1. ordered Sn3P0.5As1.5 (space group R-3m, rhombohedral): DFT-PBEsol mean atomic volume 29.4 A^3/atom
2. Al1 Ga1 In1 P3 (space group P3m1, trigonal): PBE0 theoretical minimum direct band gap 2.461 eV
3. ordered Cd0.25Zn0.75S (space group P-43m, cubic): r2SCAN+D3(BJ) theoretical band gap 2.36 eV [expt.: Cd0.25Zn0.75S (alloy, P63mc): band gap 3.2 eV (film, optical absorption)]
4. α-Ga2O3 (space group R-3c, rhombohedral), (0001) biaxial strain, ε = +2%: PET-OMat-S (machine-learned potential) mean atomic volume 10.4 A^3/atom [expt.: unstrained Ga2O3 (C2/m): volume 10.44 Å³/atom (273 K, diffraction)]
5. Bi1 Cl1 O2 Sr1 (space group Cmcm, orthorhombic): PET-MAD-S 1.6 (machine-learned potential) (remark: without LO-TO splitting) maximum zone-center phonon frequency (no LO-TO splitting) 571 cm^-1
6. La7 Ni3 (space group P63mc, hexagonal), (10-10) biaxial strain, ε = +2%: DFT-PBE DOS near E_F (about ±0.4 eV) 1.176 states/eV per atom, strain energy per atom 3.677 meV per atom, average in-plane stress (σ_xx + σ_yy)/2 (tensile > 0) 1.095 GPa
7. W3Mo2 (space group C2/m), +2% biaxial strain in the (010) plane: DFT-PBE DOS near E_F (about ±0.2 eV) 0.533 states/eV per atom, strain energy per atom 17.76 meV per atom, average in-plane stress (σ_xx + σ_yy)/2 (tensile > 0) 8.888 GPa
8. Cd1 S6 Zn5 (space group P3m1, trigonal), under 0.5 GPa pressure: DFT-PBEsol m_e* 0.17 m₀